Simulation summary

According to r2SCAN+rVV10 shifted to the HSE06 gap, C6H10GdN3O11P2 [No. 15] has a refractive index n (λ → ∞) of 1.64, an optical permittivity ε_opt of 2.70, a real part of the complex refractive index at 589 nm of 1.66, a long-wavelength birefringence of 0.107, an optical birefringence at 589 nm of 0.117 and a V-number of 47. According to r2SCAN+rVV10 shifted to the HSE06 gap, C12H6O4S2 [P21/c] has a refractive index n (λ → ∞) of 1.97, an optical permittivity ε_opt of 3.88, a real part of the complex refractive index at 589 nm of 2.09, a long-wavelength birefringence of 0.181, an optical birefringence at 589 nm of 0.184 and a V-number of 8.9. According to r2SCAN+U shifted to the HSE06 gap, iron(II) ultraphosphate (FeP4O11) [No. 2] has a refractive index n (λ → ∞) of 1.61, an optical permittivity ε_opt of 2.59, a real part of the complex refractive index at 589 nm of 1.62, a long-wavelength birefringence of 0.018, an optical birefringence at 589 nm of 0.019 and a V-number of 67. At the r2SCAN shifted to the HSE06 gap level, CdP2 [I4122] shows a refractive index n (λ → ∞) of 3.12, an optical permittivity ε_opt of 9.74, a real part of the complex refractive index at 589 nm of 3.60, a long-wavelength birefringence of 0.193, an optical birefringence at 589 nm of 0.289 and a direct absorption edge (α = 1 μm⁻¹) of 2.29 eV. As measured, CdP2 (P43212) has a refractive index of 3.281 (single crystal, at 632.8 nm, along c, 293 K). As measured, CdP2 (tetragonal) has an electronic permittivity of 7.7 (single crystal, along c, 300 K, infrared reflectivity oscillator fit). At the r2SCAN shifted to the HSE06 gap with spin–orbit coupling level, Bi4O5I2 [No. 4] shows a refractive index n (λ → ∞) of 2.48, an optical permittivity ε_opt of 6.16, a real part of the complex refractive index at 589 nm of 2.68, a long-wavelength birefringence of 0.072, an optical birefringence at 589 nm of 0.096 and a direct absorption edge (α = 1 μm⁻¹) of 2.71 eV. According to r2SCAN+U shifted to the HSE06 gap, Ca2MnSbO6 [P21/m] has a refractive index n (λ → ∞) of 2.03, an optical permittivity ε_opt of 4.12, a real part of the complex refractive index at 589 nm of 2.12, a long-wavelength birefringence of 0.173, an optical birefringence at 589 nm of 0.254 and a direct absorption edge (α = 1 μm⁻¹) of 2.61 eV. At the r2SCAN shifted to the HSE06 gap level, gold sesquioxide (Au2O3) [No. 43] shows a refractive index n (λ → ∞) of 2.65, an optical permittivity ε_opt of 7.01, a real part of the complex refractive index at 589 nm of 2.85, a long-wavelength birefringence of 0.408, an optical birefringence at 589 nm of 0.488 and a direct absorption edge (α = 1 μm⁻¹) of 2.84 eV. According to r2SCAN shifted to the HSE06 gap, SrNbF6 [No. 166] has a refractive index n (λ → ∞) of 1.40, an optical permittivity ε_opt of 1.95, a real part of the complex refractive index at 589 nm of 1.43, a long-wavelength birefringence of 0.008, an optical birefringence at 589 nm of 0.014 and a direct absorption edge (α = 1 μm⁻¹) of 2.38 eV.